First-principles data

rhombohedral V$_3$Cr$_3$Si$_2$ (R32); r2SCAN meta-GGA; density ρ 6.345 g/cm3; mean nearest-neighbour distance 2.352 Å; length of lattice vector a 6.461 Å; c 7.925 Å; V–neighbour distance averaged over the 14 closest atoms 2.657 Å; Cr–neighbour distance averaged over the 14 closest atoms 2.656 Å
orthorhombic Zn$_3$CdTe$_2$Se$_2$ (Fmm2); DFT (PBE); density ρ 5.353 g/cm3; mean nearest-neighbour distance 2.576 Å; length of lattice vector a 8.588 Å; b 8.622 Å; c 12.09 Å; Cd–neighbour distance averaged over the 4 closest atoms 2.757 Å
trigonal Si$_6$Sn$_3$GeC$_2$ (P3); DFT (PBEsol); density ρ 4.493 g/cm3; mean nearest-neighbour distance 2.054 Å; length of lattice vector a 6.516 Å; c 6.244 Å; Ge–neighbour distance averaged over the 4 closest atoms 2.482 Å; C–neighbour distance averaged over the 4 closest atoms 1.982 Å
monoclinic Pt$_2$Ni$_2$Pd (Cm); DFT (PBEsol); density ρ 15.42 g/cm3; mean nearest-neighbour distance 2.602 Å; length of lattice vector a 8.289 Å; b 3.771 Å; c 5.846 Å; conventional unit-cell parameter β 133.6 °
monoclinic YGaInN$_3$ (Cc); DFT (PBE); density ρ 5.796 g/cm3; mean nearest-neighbour distance 2.059 Å; length of lattice vector a 10.72 Å; b 6.153 Å; c 5.482 Å; conventional unit-cell parameter β 90.00 °
tetragonal Si$_2$GeC (P$\bar{4}$m2); DFT (PBE); density ρ 3.798 g/cm3; mean nearest-neighbour distance 2.082 Å; Ge–neighbour distance averaged over the 4 closest atoms 2.339 Å; C–neighbour distance averaged over the 4 closest atoms 1.997 Å
rhombohedral CaMgSiCO$_6$ (R3); DFT (PBEsol); density ρ 2.904 g/cm3; mean nearest-neighbour distance 1.583 Å; length of lattice vector a 5.006 Å; c 15.84 Å; C–neighbour distance averaged over the 3 closest atoms 1.299 Å; Si–neighbour distance averaged over the 3 closest atoms 1.572 Å
Sn3GeI8 (R-3m); rVV10; density ρ 4.936 g/cm3; mean nearest-neighbour distance 3.143 Å; length of lattice vector a 8.950 Å; c 21.01 Å; Ge–neighbour distance averaged over the 6 closest atoms 3.091 Å; Sn–neighbour distance averaged over the 6 closest atoms 3.223 Å
orthorhombic Sn$_2$SiGeO$_8$ (Immm); DFT-LDA; density ρ 6.362 g/cm3; mean nearest-neighbour distance 1.850 Å; length of lattice vector a 5.985 Å; b 6.317 Å; c 6.436 Å; Ge–neighbour distance averaged over the 6 closest atoms 1.909 Å
cubic SrMg$_3$Se$_4$ (Pm$\bar{3}$m); DFT (PBEsol); density ρ 4.265 g/cm3; mean nearest-neighbour distance 2.852 Å; length of lattice vector a 5.703 Å; Mg–neighbour distance averaged over the 6 closest atoms 2.852 Å; Sr–neighbour distance averaged over the 6 closest atoms 2.852 Å
monoclinic AlIn$_2$P$_2$As (Cm); DFT (PBE); density ρ 4.311 g/cm3; mean nearest-neighbour distance 2.488 Å; length of lattice vector a 21.57 Å; b 4.144 Å; c 7.194 Å; conventional unit-cell parameter β 109.5 °
Hf3ZrTi2C3N3 (P31m); DFT (PBEsol); density ρ 9.863 g/cm3; mean nearest-neighbour distance 2.203 Å; length of lattice vector a 5.393 Å; c 5.351 Å; Zr–neighbour distance averaged over the 6 closest atoms 2.258 Å; Ti–neighbour distance averaged over the 6 closest atoms 2.205 Å
Ga3AlSbPAs2 (Pm); DFT (PBEsol); density ρ 4.776 g/cm3; mean nearest-neighbour distance 2.435 Å; length of lattice vector a 5.708 Å; b 4.049 Å; c 8.105 Å; conventional unit-cell parameter β 90.06 °
tetragonal Fe$_5$Rh$_2$Pd$_3$ (P4/mmm); DFT (PBE); density ρ 9.770 g/cm3; mean nearest-neighbour distance 2.654 Å; length of lattice vector a 2.719 Å; c 18.49 Å; Rh–neighbour distance averaged over the 12 closest atoms 2.661 Å
orthorhombic ordered ZnTe$_{0.5}$Se$_{0.5}$ (Pmc2$_1$); DFT (PBEsol); density ρ 5.581 g/cm3; mean nearest-neighbour distance 2.493 Å; length of lattice vector a 4.137 Å; b 7.145 Å; c 6.791 Å; Te–neighbour distance averaged over the 4 closest atoms 2.613 Å
monoclinic Al$_2$Ga$_6$Te$_3$Se$_3$S$_2$ (Pm); r²SCAN+D3(BJ); density ρ 4.607 g/cm3; mean nearest-neighbour distance 2.453 Å; length of lattice vector a 6.625 Å; b 3.838 Å; c 16.39 Å; conventional unit-cell parameter β 90.91 °
cubic B$_4$SbP$_3$ (P$\bar{4}$3m); DFT (PBE); density ρ 4.045 g/cm3; mean nearest-neighbour distance 2.030 Å; length of lattice vector a 4.731 Å; P–neighbour distance averaged over the 4 closest atoms 2.008 Å; Sb–neighbour distance averaged over the 4 closest atoms 2.183 Å
BaSrZrTiO6 (Pmmm); r2SCAN meta-GGA; density ρ 5.672 g/cm3; mean nearest-neighbour distance 2.169 Å; length of lattice vector a 4.090 Å; b 5.735 Å; c 5.741 Å; Ba–neighbour distance averaged over the 12 closest atoms 2.889 Å
cubic ordered AlAs$_{0.25}$P$_{0.75}$ (P$\bar{4}$3m); DFT (PBE); density ρ 2.663 g/cm3; mean nearest-neighbour distance 2.401 Å; length of lattice vector a 5.560 Å; As–neighbour distance averaged over the 4 closest atoms 2.451 Å; P–neighbour distance averaged over the 4 closest atoms 2.394 Å
orthorhombic ordered Zr$_{0.75}$Ti$_{0.25}$ (Imm2); DFT (PBE); density ρ 6.087 g/cm3; mean nearest-neighbour distance 3.072 Å; length of lattice vector a 3.182 Å; b 10.09 Å; c 5.462 Å; Zr–neighbour distance averaged over the 12 closest atoms 3.146 Å
orthorhombic Pd$_2$Pt$_2$Cd$_8$MgZn$_3$ (Fmm2); DFT (PBE); density ρ 9.869 g/cm3; mean nearest-neighbour distance 2.823 Å; length of lattice vector a 6.127 Å; b 9.244 Å; c 20.47 Å; Zn–neighbour distance averaged over the 12 closest atoms 2.936 Å
monoclinic VMo$_3$Te$_4$S$_4$ (Pm); r²SCAN+D3(BJ); density ρ 6.337 g/cm3; mean nearest-neighbour distance 2.499 Å; length of lattice vector a 5.993 Å; b 3.264 Å; c 13.12 Å; conventional unit-cell parameter β 93.75 °
orthorhombic NbHfV$_2$O$_8$ (C222); DFT (PBEsol); density ρ 5.732 g/cm3; mean nearest-neighbour distance 1.953 Å; length of lattice vector a 5.441 Å; b 9.814 Å; c 5.439 Å; Hf–neighbour distance averaged over the 6 closest atoms 2.049 Å
In6Al5GaP10As2 (P1); DFT (PBE); density ρ 3.920 g/cm3; mean nearest-neighbour distance 2.441 Å; length of lattice vector a 7.055 Å; b 8.135 Å; c 10.78 Å; Ga–neighbour distance averaged over the 4 closest atoms 2.432 Å
rhombohedral TiBiAl$_2$O$_6$ (R3); DFT (PBE); density ρ 6.368 g/cm3; mean nearest-neighbour distance 1.960 Å; length of lattice vector a 5.227 Å; c 13.45 Å; Al–neighbour distance averaged over the 6 closest atoms 1.950 Å
monoclinic Sc$_3$AlInN$_5$ (Cm); r2SCAN meta-GGA; density ρ 5.173 g/cm3; mean nearest-neighbour distance 2.143 Å; length of lattice vector a 9.950 Å; b 4.495 Å; c 7.003 Å; conventional unit-cell parameter β 134.7 °
NaAlSi$_2$O$_6$ jadeite; DFT (PBE); density ρ 3.216 g/cm3; mean nearest-neighbour distance 1.730 Å; length of lattice vector a 9.562 Å; b 8.665 Å; c 5.292 Å; conventional unit-cell parameter β 107.8 °; vs experiment: density 3.32 g/cm³ (pyroxene (jadeite)), a = 9.428, b = 8.565, c = 5.226 Å (single crystal, single-crystal X-ray diffraction, on the paper's own axes)
monoclinic TaNbPt$_2$SSe$_7$ (Pm); PBE+D3(BJ); density ρ 8.455 g/cm3; mean nearest-neighbour distance 2.503 Å; length of lattice vector a 6.036 Å; b 3.546 Å; c 11.46 Å; conventional unit-cell parameter β 90.92 °
tetragonal PtCo$_3$Al$_4$ (P4/mmm); DFT (PBE); density ρ 8.041 g/cm3; mean nearest-neighbour distance 2.503 Å; length of lattice vector a 2.827 Å; c 12.40 Å; Co–neighbour distance averaged over the 8 closest atoms 2.475 Å
monoclinic ordered In$_{0.75}$Al$_{0.25}$N (Pm); DFT (PBE); density ρ 6.104 g/cm3; mean nearest-neighbour distance 2.055 Å; length of lattice vector a 6.940 Å; b 3.441 Å; c 10.33 Å; conventional unit-cell parameter β 109.5 °
monoclinic Na$_2$ZnSiO$_4$ (Pc); r2SCAN meta-GGA; density ρ 3.388 g/cm3; mean nearest-neighbour distance 1.835 Å; length of lattice vector a 5.234 Å; b 5.449 Å; c 8.718 Å; conventional unit-cell parameter β 126.7 °; vs experiment: density 3.4 g/cm³ (single crystal), a = 5.24 Å (diffraction, on the paper's own axes)
MgSnP2 (I-42d); DFT (PBE); density ρ 3.332 g/cm3; mean nearest-neighbour distance 2.547 Å; length of lattice vector a 5.935 Å; c 11.60 Å; Sn–neighbour distance averaged over the 4 closest atoms 2.543 Å